compound & space group & system & theory & result & observed \\
\hline
In4Ga3AlN8 & P-4 & - & PBE & lattice constant a 4.781 Å; lattice constant c 9.529 Å & - \\
TaMoSe2Te2 & P1 & P substituting for Se (site 3 of 4), 1 of 8 replaced & PBE+D3(BJ) & lattice constant a 3.439 Å; lattice constant b 5.994 Å; lattice constant c 13.46 Å; mean distance from the doped site to its 3 nearest neighbours 2.424 Å; change in volume per atom -0.839 % & - \\
AgTaS3 & Cmcm & - & r²SCAN & lattice constant a 3.387 Å; lattice constant b 14.14 Å; lattice constant c 7.782 Å & a = 3.376, b = 14.061, c = 7.749 Å (diffraction, on the paper's own axes) \\
Ti4CN & I-4m2 & - & PBEsol & lattice constant a 4.159 Å; lattice constant c 8.803 Å; density 4.744 g/cm³; mean distance to the nearest neighbour 2.057 Å; shortest distance between two atoms 2.046 Å & - \\
rutile VO2 & P42/mnm & - & PBEsol & lattice constant a 4.538 Å; lattice constant c 2.805 Å & a = 4.554, c = 2.85 Å (VO2 (R), rutile) \\
GeSiO4 & C2221 & - & PBEsol & lattice constant a 7.065 Å; lattice constant b 7.071 Å; lattice constant c 7.007 Å & - \\
PbSi3C3Sn & R3m & - & rev-vdW-DF2 & lattice constant a 3.138 Å; lattice constant c 42.84 Å; density 6.084 g/cm³; mean distance to the nearest neighbour 2.064 Å; mean spacing of the layers 14.28 Å & - \\
Pt4SSe6Te & P3m1 & As substituting for Se (site 3 of 6), 1 in 24 & PBE+D3(BJ) & lattice constant a 3.787 Å; lattice constant c 19.23 Å; mean distance from the doped site to its 3 nearest neighbours 2.522 Å; change in volume per atom -0.218 % & - \\